DFT results

GGA-PBE predicts that the (100) surface of CaCo2P2 (space group I4/mmm) (5.8 Å film) has a work function φ of 4.02 eV.

LDA+U predicts that the Zrᵢ[0] defect in Ba₂ZrTiO₆ (space group #225) (supercell of 30 atoms) (remark: doubtful) has a net spin magnetic moment per cell of 0.006 μB.

r²SCAN gives the V_Pb[0] defect (site 2 of 2) in Pb₄SnS₂Se₃ (space group #12) (relative to the pure elements, supercell of 30 atoms) an E_form of 1.91 eV.

r²SCAN gives the Pb_Sc defect in YSc₂InN₄ (space group #139) (sublattice concentration 1/8) a substitution energy of 6.63 eV.

GGA-PBE gives YScInN₃ (010) (space group #44) (t_film = 9.5 Å) an E_surf of 0.87 J/m^2.

PET-OMat-S (machine-learned potential) predicts that Na₃Cl₂Br (110) (space group #139) (t_film = 5.7 Å) has an E_surf of 0.12 J/m^2.

GGA-PBE gives the Pb_In defect (4-fold site) in tetragonal indium(II) telluride (sublattice concentration 1/16) (remark: doubtful: the moment doesn't fit the electron count, so bands are partly filled on this k-mesh) a net spin magnetic moment per cell of 0.749 μB and a largest atomic spin magnetic moment of 0.070 μB.

GGA-PBEsol predicts that HfZrNbN₃ (space group #5) has an average volume per atom of 11.2 Å3/atom.

GLLB-SC predicts that hexagonal zinc telluride (11-20) (space group #186) (t_film = 4.3 Å) has a calculated bandgap energy of 4.45 eV. In experiments on ZnTe (P63mc), the optical gap is 3.13 eV (nanostructure, 1.5 nm, (11-20) face, UV-Vis absorption).

GGA-PBEsol gives wurtzite aluminium arsenide (11-20) (t_film = 4.0 Å) a VBM depth below vacuum of 5.75 eV. As measured, AlAs (F-43m) has an ionisation energy of 6 eV.

GGA-PBE gives the Zn_Li defect in ilmenite-type LN (space group #148) (sublattice concentration 1/8) (remark: doubtful: it includes the strain energy of another functional's geometry) a substitution energy of 3.01 eV.

GGA-PBEsol predicts that the Cu_Au defect (next to 6 Ga and 3 Zn) in AuZnGa (space group #157) (sublattice concentration 1/9) has a substitution energy of 0.23 eV.

r²SCAN gives ZrTiS₄ (010) (space group #11) (t_film = 5.5 Å) an EA of 5.69 eV.

r2SCAN+D3(BJ)-ATM gives Al₅In₂GaAs₈ (space group #119) an enthalpy of formation of -0.52 eV per atom.

HSE06@PBE gives the V_Se[0] defect (site 4 of 6) in WMo₃S₂Se₆ (space group #156) (supercell of 36 atoms) a calculated maximum gap around the Fermi energy of 0.846 eV and a calculated energy separation between the highest filled and lowest empty states of 0.846 eV.

GGA-PBE gives the (11-20) surface of PbCdTe2 (space group R-3m) (4.5 Å film) an EA of 3.88 eV.